{"formula": "VMoC", "sg": "I-4m2", "xc": "GGA-PBEsol", "remark": "without LO-TO splitting", "maximum zone-center phonon frequency (no LO-TO splitting) [cm⁻¹]": 800}
{"formula": "hexagonal Al3Pt", "sg": "P-6m2", "xc": "PET-OMAD-S (machine-learned potential)", "remark": "without LO-TO splitting", "maximum zone-center phonon frequency (no LO-TO splitting) [cm⁻¹]": 337}
{"formula": "hexagonal Mo3N4Ta", "sg": "P-6m2", "xc": "MACE-MPA-0 (machine-learned potential)", "remark": "without LO-TO splitting", "maximum zone-center phonon frequency (no LO-TO splitting) [cm⁻¹]": 595}
{"formula": "rock-salt cesium hydride", "sg": "Fm-3m", "xc": "PET-OMAD-S (machine-learned potential)", "remark": "without LO-TO splitting", "maximum zone-center phonon frequency (no LO-TO splitting) [cm⁻¹]": 388}
{"formula": "cubic K3AuO (potassium auride oxide)", "sg": "Pm-3m", "case": "at p = 4.5 GPa", "xc": "GGA-PBEsol", "remark": "without LO-TO splitting", "maximum zone-center phonon frequency (no LO-TO splitting) [cm⁻¹]": 332}
{"formula": "rhombohedral CaCN2 (calcium cyanamide)", "sg": "R-3m", "case": "+1.5% (0001) biaxial strain", "xc": "GGA-PBEsol", "remark": "without LO-TO splitting", "maximum zone-center phonon frequency (no LO-TO splitting) [cm⁻¹]": 2074, "expt.": "unstrained CaCN2 (R-3m): highest zone-centre phonon = 2031 cm⁻¹ (powder, IR absorption)"}
{"formula": "tetragonal palladium(II) oxide", "sg": "P42/mmc", "case": "at p = 15 GPa", "xc": "RPBE", "remark": "without LO-TO splitting", "maximum zone-center phonon frequency (no LO-TO splitting) [cm⁻¹]": 612, "expt.": "PdO (P42/mmc) at ambient pressure: highest zone-centre phonon = 651 cm⁻¹ (single crystal, polarized Raman scattering)"}
{"formula": "tetragonal AuTa", "sg": "P4/mmm", "xc": "GGA-PBEsol", "remark": "without LO-TO splitting", "maximum zone-center phonon frequency (no LO-TO splitting) [cm⁻¹]": 153}
{"formula": "tetragonal CdHgSe2", "sg": "P-4m2", "xc": "GGA-PBEsol", "remark": "without LO-TO splitting", "maximum zone-center phonon frequency (no LO-TO splitting) [cm⁻¹]": 181}
{"formula": "NaCl (table salt)", "xc": "GGA-PBE", "remark": "without LO-TO splitting", "maximum zone-center phonon frequency (no LO-TO splitting) [cm⁻¹]": 152, "expt.": "NaCl (Fm-3m): highest zone-centre phonon = 164 cm⁻¹ (film, far-infrared transmission)"}
{"formula": "B32 GaLi", "case": "-3% (001) biaxial strain", "xc": "GGA-PBE", "remark": "without LO-TO splitting", "maximum zone-center phonon frequency (no LO-TO splitting) [cm⁻¹]": 360}
{"formula": "hcp rhenium", "sg": "P63/mmc", "case": "+1.5% (10-10) biaxial strain", "xc": "vdW-DF-C09", "remark": "without LO-TO splitting", "maximum zone-center phonon frequency (no LO-TO splitting) [cm⁻¹]": 115}
{"formula": "rhombohedral Y2C (diyttrium carbide)", "sg": "R-3m", "xc": "r²SCAN", "remark": "without LO-TO splitting", "maximum zone-center phonon frequency (no LO-TO splitting) [cm⁻¹]": 401}
{"formula": "CaF2", "sg": "Fm-3m", "case": "at 20 GPa", "xc": "GGA-PBEsol", "remark": "without LO-TO splitting", "maximum zone-center phonon frequency (no LO-TO splitting) [cm⁻¹]": 411, "expt.": "CaF2 (fluorite, Fm-3m) at ambient pressure: highest zone-centre phonon = 320 cm⁻¹ (Raman spectroscopy)"}
{"formula": "trigonal As2O6Sr", "sg": "P-31m", "xc": "GGA-PBEsol", "remark": "without LO-TO splitting", "maximum zone-center phonon frequency (no LO-TO splitting) [cm⁻¹]": 727}
{"formula": "Ta2RuN3", "sg": "P-62m", "xc": "MACE-MPA-0 (machine-learned potential)", "remark": "without LO-TO splitting", "maximum zone-center phonon frequency (no LO-TO splitting) [cm⁻¹]": 503}
{"formula": "chalcopyrite CdSnAs2", "sg": "I-42d", "xc": "GGA-PBEsol", "remark": "without LO-TO splitting", "maximum zone-center phonon frequency (no LO-TO splitting) [cm⁻¹]": 223}
{"formula": "2H-copper indium oxide", "xc": "GGA-PBEsol", "remark": "without LO-TO splitting", "maximum zone-center phonon frequency (no LO-TO splitting) [cm⁻¹]": 710, "expt.": "CuInO2 (3-layer polytype, R-3m): highest zone-centre phonon = 678 cm⁻¹ (powder, Raman)"}
{"formula": "WMoSi4", "sg": "Cmmm", "xc": "r²SCAN", "remark": "without LO-TO splitting", "maximum zone-center phonon frequency (no LO-TO splitting) [cm⁻¹]": 448}
{"formula": "orthorhombic AlIn2P3", "sg": "Imm2", "xc": "GGA-PBEsol", "remark": "without LO-TO splitting", "maximum zone-center phonon frequency (no LO-TO splitting) [cm⁻¹]": 418}
{"formula": "rock-salt niobium monocarbide", "xc": "LDA", "remark": "without LO-TO splitting", "maximum zone-center phonon frequency (no LO-TO splitting) [cm⁻¹]": 553, "expt.": "zone-centre TO phonon = 17 THz (zone-centre optical mode, TO and LO not distinguished)"}
{"formula": "MgGeO2", "sg": "R-3m", "xc": "PET-OMAD-S (machine-learned potential)", "remark": "without LO-TO splitting", "maximum zone-center phonon frequency (no LO-TO splitting) [cm⁻¹]": 507}
{"formula": "tetragonal NbTa3", "sg": "P4/mmm", "xc": "r²SCAN", "remark": "without LO-TO splitting", "maximum zone-center phonon frequency (no LO-TO splitting) [cm⁻¹]": 195}
{"formula": "rhombohedral Ca2N (dicalcium nitride)", "sg": "R-3m", "case": "-1.5% (0001) biaxial strain", "xc": "PET-OMAD-S (machine-learned potential)", "remark": "without LO-TO splitting", "maximum zone-center phonon frequency (no LO-TO splitting) [cm⁻¹]": 420}
{"formula": "cubic Li3Bi", "sg": "Fm-3m", "xc": "GGA-PBEsol", "remark": "without LO-TO splitting", "maximum zone-center phonon frequency (no LO-TO splitting) [cm⁻¹]": 323}
{"formula": "tetragonal barium peroxide", "sg": "I4/mmm", "case": "+2.4% biaxial strain in (001), no Poisson relaxation", "xc": "r²SCAN", "remark": "without LO-TO splitting", "maximum zone-center phonon frequency (no LO-TO splitting) [cm⁻¹]": 907, "expt.": "unstrained BaO2 (I4/mmm): highest zone-centre phonon = 843 cm⁻¹ (powder, Raman)"}
{"formula": "LiF", "sg": "Fm-3m", "case": "at 15 GPa", "xc": "PET-OMAD-S (machine-learned potential)", "remark": "without LO-TO splitting", "maximum zone-center phonon frequency (no LO-TO splitting) [cm⁻¹]": 378, "expt.": "LiF (Fm-3m) at ambient pressure: highest zone-centre phonon = 305.2 cm⁻¹"}
{"formula": "breithauptite (nickel antimonide)", "sg": "P63/mmc", "case": "at p = 15 GPa", "xc": "PET-OMat-S (machine-learned potential)", "remark": "without LO-TO splitting", "maximum zone-center phonon frequency (no LO-TO splitting) [cm⁻¹]": 323}
{"formula": "rhombohedral GeTiZr", "sg": "R3m", "xc": "GGA-PBEsol", "remark": "without LO-TO splitting", "maximum zone-center phonon frequency (no LO-TO splitting) [cm⁻¹]": 285}
{"formula": "trigonal BGaP2", "sg": "P3m1", "case": "at p = 6 GPa", "xc": "GGA-PBEsol", "remark": "without LO-TO splitting", "maximum zone-center phonon frequency (no LO-TO splitting) [cm⁻¹]": 738}
{"formula": "hexagonal diamond silicon", "sg": "P63/mmc", "case": "strained +1.5% in shear between [1-100] and [11-20]", "xc": "PET-MAD-S 1.6 (machine-learned potential)", "remark": "without LO-TO splitting", "maximum zone-center phonon frequency (no LO-TO splitting) [cm⁻¹]": 508, "expt.": "unstrained Si (4-layer polytype, P63/mmc): highest zone-centre phonon = 516 cm⁻¹ (powder, Raman at room temperature)"}
{"formula": "trigonal CNNbV", "sg": "P3m1", "xc": "SevenNet-0 (machine-learned potential)", "remark": "without LO-TO splitting", "maximum zone-center phonon frequency (no LO-TO splitting) [cm⁻¹]": 593}